Computed values

tetragonal MgCdTe2 (P-4m2, no. 115), -2.4% uniaxial strain along [001] by PET-OMat-S (machine-learned potential) → volume 35.2 Å³/atom
tetragonal Ba2TiNbO6 (P4/mmm, no. 123) by DFT-PBE → volume 13.6 Å³/atom
Si4Ge3Sn (Pm) by GFN1-xTB (tight binding) → volume 23.9 Å³/atom
trigonal In3GaN3As (P3m1, no. 156) by DFT-r2SCAN → volume 17.1 Å³/atom
monoclinic Ba2SrTi3O9 (Pm, no. 6) by DFT-PBE → volume 13.1 Å³/atom
D023 ZrAl3 (I4/mmm), at 15 GPa by DFT-PBEsol → volume 15.3 Å³/atom; vs lab value: ZrAl3 (I4/mmm) at ambient pressure: volume 17.26 Å³/atom (diffraction)
trigonal MgCd3O4 (P3m1, no. 156) by DFT-PBEsol → volume 15.3 Å³/atom
trigonal Sb4TeSe (P-3m1, no. 164) by r2SCAN+D3(BJ) → volume 29.4 Å³/atom
Ge3Si (P3m1), -1.5% biaxial strain in the (0001) plane by Tersoff (force field) → volume 21.4 Å³/atom
hexagonal ScTlS2 (P63/mmc, no. 194), -2% biaxial strain in the (10-10) plane by DFT-PBEsol → volume 21.6 Å³/atom
tetragonal TaNbN2 (P4/mmm, no. 123) by SevenNet-l3i5 (machine-learned potential) → volume 10.9 Å³/atom
HfZr3C4 (Pm-3m), +1.2% biaxial strain in the (110) plane by PET-OMat-S (machine-learned potential) → volume 13.1 Å³/atom
rhombohedral BiSbTe3 (R3m, no. 160), +0.75% uniaxial strain along [1-100] by PBE+D3(BJ) → volume 32.6 Å³/atom
cubic OsMnCoSi (F-43m, no. 216) by DFT-r2SCAN → volume 12.1 Å³/atom
In2B3N3As2 (R3m), at 4.5 GPa by r2SCAN+rVV10 → volume 12.3 Å³/atom
orthorhombic Sb3O7F (Cmmm, no. 65), +2% biaxial strain in the (010) plane by DFT-PBE → volume 12.9 Å³/atom